First-principles data

According to r2SCAN, chalcostibite CuSbS2 (Pnma) has a high-frequency dielectric constant ε∞ of 12.0.

According to HSE06+D3, orthorhombic ZnSb (Pbca) has an a of 6.087 Å, a length of lattice vector b of 7.641 Å and a c of 8.000 Å. Experimentally, ZnSb (Pbca) has a = 6.218, b = 7.741, c = 8.115 Å (diffraction, on the paper's own axes).

According to r²SCAN+D4, SbSeI (Pnma) has a cell volume per atom of 32.5 Å³/atom. When it is measured, the volume is 31.15 Å³/atom (diffraction).

According to BEEF-vdW, cubic CoSe₂ has a heat of formation of -0.21 eV/atom. Experiment gives CoSe2 (Pa-3) a formation enthalpy of -105.5 kJ/mol (298.15 K, selected mean of calorimetric and electrochemical cell values).

According to r²SCAN+D3, Ba₄Cu₃Ge₂₀ clathrate has a sound velocity, longitudinal of 4.32 km s⁻¹, a transverse elastic wave velocity of 2.37 km s⁻¹ and a Debye temperature of 279 K. In the lab, it shows a Debye temperature of 258 K (clathrate, single crystal, single-crystal X-ray diffraction).

According to vdW-DF-cx, ThMn12-type TiBe₁₂ has a magnetization M of 0.00 μ_B/atom.

At the r²SCAN, with HSE06's ε∞ level, Mn₄Nb₂O₉ (P3̄c1) shows an εs of 18.8. In the lab, it shows a static permittivity of 16 (at microwave frequency).

According to r²SCANh, cubic Rb₂TeI₆ (on the r2SCAN+rVV10 structure) has a theoretical Eg (direct) of 2.18 eV.

At the vdW-DF3-opt2 level, chalcopyrite CuInSe2 (I-42d) shows an a of 5.821 Å and a c of 11.721 Å. Measurements on it find a = 5.784, c = 11.614 Å (chalcopyrite, 300 K, slightly In-rich, X-ray powder diffraction).

According to revTPSS, pyrope (Mg₃Al₂Si₃O₁₂) has a B0 of 167 GPa. In the lab, it shows a bulk modulus of 175 GPa (garnet, 298 K).

At the OFR2 level, wurtzite CdS (P63mc) shows an a of 4.136 Å and a c of 6.721 Å. In the lab, it shows a = 4.135, c = 6.749 Å (hexagonal).

At the G0W0@PBE level, Tl₄CdI₆ (P4/mnc) (on the r2SCAN+rVV10 structure) shows a theoretical VBM–CBM gap of 3.03 eV. As measured, it has a band gap of 2.8 eV.

At the r2SCAN level, NaInSe₂ (R3̄m) shows a cell volume per atom of 24.1 Å³/atom. Experimentally, it has a volume of 23.79 Å³/atom (diffraction).

At the HSE06 level, LuAu₂ (I4/mmm) shows a cell volume per atom of 20.0 Å³/atom.

According to vdW-DF3-opt2, Bi₂Ga₄O₉ (Pbam) has a cell volume per atom of 13.2 Å³/atom. Experiment gives it a volume of 11.97 Å³/atom (293 K, diffraction).

At the RPBE level, GdCd₄O(BO₃)₃ (Cm) shows a heat of formation of -1.88 eV/atom.